Computed values

We ran PET-OMat-S (machine-learned potential) on cubic Cu$_7$Ni (Fm$\bar{3}$m) ((001) biaxial strain, ε = -2.4%) and found that its volume is 11 Å³ per atom. We ran SevenNet-l3i5 (machine-learned potential) on monoclinic In$_2$O$_3$ (C2/m) and found that its volume is 14 Å³ per atom. Measurements on In2O3 (R-3c) find a volume of 12.61 Å³/atom (diffraction). When trigonal S$_8$TaTi$_3$ (P$\bar{3}$m1) is calculated with LDA, the energy of formation is -1.4 eV per atom. When tetragonal AsNaZn (P4/nmm) is calculated with PBEsol, the elastic constant C33 is 67.89 GPa, the elastic constant C44 is 21.52 GPa, the Poisson's ratio (Hill average) is 0.267, the longitudinal speed of sound in a polycrystal is 4.046 km/s, the transverse speed of sound in a polycrystal is 2.282 km/s and the elastic Debye temperature is 278.6 K. We ran Stillinger-Weber (force field) on wurtzite ZnS (P63mc) (+1% biaxial strain in the (0001) plane) and found that its energy relative to the unstrained cell is 1.178 meV/atom and its mean in-plane stress, positive in tension is 0.930 GPa. We ran SevenNet-0 (machine-learned potential) on monoclinic GeN$_4$SiZn$_2$ (Pc) (uniaxial strain ∥ [001]: +1%) and found that its volume is 11 Å³ per atom. We ran rVV10 on MgSnO2 (P4/nmm) and found that its mean electron mass is 0.43 electron masses. When orthorhombic As$_4$In$_6$NP (Pmm2) ((001) biaxial strain, ε = -2.4%) is calculated with PBE, the volume is 26 Å³ per atom. When GeBiSbTe₄ (I4̄m2) is calculated with SCAN (remark: doubtful: it includes the strain energy of another functional's geometry), the energy of formation is 0.0 eV per atom. When monoclinic Al$_2$In$_6$N$_7$P (Cm) is calculated with PET-OMat-S (machine-learned potential) (remark: without LO-TO splitting), the top optical phonon is 704 cm⁻¹. When rhombohedral Al$_5$CoNi (R3m) is calculated with PBEsol, the volume is 14 Å³ per atom. When orthorhombic AuIn$_2$Sn$_2$ (Aea2) ((001) biaxial strain, ε = +1.5%) is calculated with PBEsol, the volume is 24 Å³ per atom. When C (Ia-3) is calculated with WC, the longitudinal speed of sound in a polycrystal is 17.51 km/s, the transverse speed of sound in a polycrystal is 12.09 km/s and the elastic Debye temperature is 2212 K. When C (diamond, Fd-3m) is measured, the longitudinal speed of sound is 17.5 km/s, the transverse speed of sound is 12.8 km/s and the Debye temperature is 1860 K (approximate). When trigonal CNTaV (P31m) is calculated with PBEsol, the density is 10.81 g/cm³, the mean distance to the nearest neighbour is 2.129 Å, the lattice constant a is 4.999 Å, the lattice constant c is 5.488 Å and the mean distance from the V site to its 6 nearest neighbours is 2.109 Å. When orthorhombic C$_4$GeSi$_3$ (Pmm2) (-3% biaxial strain parallel to (001), zero out-of-plane strain) is calculated with rev-vdW-DF2, the calculated band gap is 0.0 eV. When cubic F$_3$NiRb (Pm$\bar{3}$m) is calculated with PBE, the net moment is 0.0 μB per atom. As measured, F3NiRb (6H hexagonal perovskite, P63/mmc) has a saturation moment per atom of 0.152 μB (4.2 K). When monoclinic C$_2$Si$_5$Sn (Cm) ((001) biaxial strain, ε = +1.5%) is calculated with PBE, the volume is 17 Å³ per atom. We ran SevenNet-l3i5 (machine-learned potential) on CuSnAlAs2 (Pmmm) and found that its lowest optical phonon at the zone centre (negative if imaginary) is -55.01 cm⁻¹. When orthorhombic CoMnSc (Amm2) ((100) biaxial strain, ε = -1%) is calculated with r2SCAN+rVV10, the net moment is 1.0 μB per atom. When trigonal CdPbTe$_2$ (P3m1) (fixed CdHgTe$_2$ cell) is calculated with optB88-vdW, the calculated band gap is 0.0 eV. We ran SevenNet-0 (machine-learned potential) on a 2D sheet of S$_2$V (+1.5% in-plane uniaxial strain perpendicular to the shortest lattice vector) and found that its lowest optical phonon at the zone centre (negative if imaginary) is 83.01 cm⁻¹. When a 2D sheet of HfSnTe₄ is calculated with RPBE, the work function is 4.7 eV. We ran GFN1-xTB (tight binding) on monoclinic SSe$_3$W$_2$ (Cm) ((100) biaxial strain, ε = +1.5%) and found that its volume is 19 Å³ per atom. We ran PBE+D3(BJ) on trigonal AlGaP$_2$ (P3m1) (uniaxial strain ∥ [0001]: +0.5%) and found that its mean electron mass is 0.29 electron masses. When monoclinic AsIn$_5$NP$_3$ (Cm) is calculated with PET-OMat-S (machine-learned potential), the lowest optical phonon at the zone centre (negative if imaginary) is 46.39 cm⁻¹. When orthorhombic O$_6$Sn$_2$TiZr (Pmm2) is calculated with MACE-MPA-0 (machine-learned potential) (remark: doubtful: it relaxed to a cell whose proportions differ from the given one's by over 8%; without LO-TO splitting), the top optical phonon is 792 cm⁻¹. We ran HSE06 on BaCd2P2 (P-3m1) and found that its calculated smallest direct gap is 1.404 eV. In the lab, it shows a band gap of 1.46 eV (powder, photoluminescence). When a 2D sheet of HfSTe (+1.5% in-plane biaxial strain) is calculated with PBEsol (remark: doubtful), the ionization potential is 5.4 eV. When rhombohedral Fe$_4$Si$_3$Sn (R3) is calculated with MACE-MPA-0 (machine-learned potential), the volume is 12 Å³ per atom. When trigonal HfO$_6$VZr (P3m1) is calculated with PBE, the energy of formation is -2.9 eV per atom. We ran r2SCAN on SnSi4Ge5 (I-4) (-1% uniaxial strain along [100]) and found that its calculated smallest direct gap is 1.392 eV. When orthorhombic Si$_2$TaZr (Pmm2) (under 2.5 GPa) is calculated with r2SCAN+SOC, the density of states within about 0.4 eV of the Fermi level is 0.430 states/eV per atom.